DFT results

KHCO2 [Cmcm] by DFT (r2SCAN) -> formation energy -1.38 eV per atom [experimental value: formation enthalpy -679.7 kJ/mol (298.15 K, critically evaluated thermochemical data)]
K2ThF6 [P-62m] by DFT (r2SCAN) -> formation energy -3.90 eV per atom